Cl₄Cs₆O (#167) / r²SCAN+rVV10 / volume: 37.4 Å³ per atom; vs experiment: volume 38.18 Å³/atom (diffraction)
As₈Fe₃Rh (#10) / r2SCAN / volume: 15.8 Å³ per atom
K2PuSnBr8 (P2/m) / r²SCAN+rVV10 / volume: 36.4 Å³ per atom
Al₂HfMgPt₂ (#164) / r2SCAN / volume: 16.5 Å³ per atom
Au₂Ca₃Rh (#62) / r2SCAN / volume: 24.7 Å³ per atom
CoLa₅Sn₂ (#55) / r2SCAN / volume: 31.8 Å³ per atom
CuMnO₆Ta (#102) / r²SCAN+U / volume: 10.3 Å³ per atom
Bi₂LaPd₂ (#129) / r²SCAN+rVV10 / volume: 24.5 Å³ per atom
CuNbS₂ (#194) / r2SCAN / volume: 18.0 Å³ per atom
YbPd3B (Pm-3m) / r2SCAN / volume: 15.6 Å³ per atom; vs experiment: volume 13.66 Å³/atom (diffraction)
GaLiMg₂ (#225) / r2SCAN / volume: 18.1 Å³ per atom; vs experiment: volume 17.72 Å³/atom (diffraction)
tolbachite (CuCl2) (C2/m) / r²SCAN+U+rVV10 / volume: 21.1 Å³ per atom; vs experiment: volume 21.92 Å³/atom (diffraction)
CdS₂Zn (#31) / r2SCAN / volume: 22.3 Å³ per atom
Sn₃Sr (#99) / r2SCAN / volume: 30.0 Å³ per atom
Ba₃N₄W (#61) / r2SCAN / volume: 21.7 Å³ per atom
Al₃Pt₄Sr₂Zn (#115) / r2SCAN / volume: 19.7 Å³ per atom